formula & symmetry & functional & volume [Å^3/atom] & experiment \\
\hline
Bi1 O2 & C2/c & SevenNet-l3i5 (machine-learned potential) & 14.9 & volume = 13.98 Å³/atom (diffraction) \\
MgRh4Zn2Ge & P4/mmm & PBEsol & 13.5 & - \\
Hf4NbC5 & I4/m & r²SCAN & 12.2 & - \\
PdIn4 & P4/nbm & MACE-MPA-0 (machine-learned potential) & 24.4 & - \\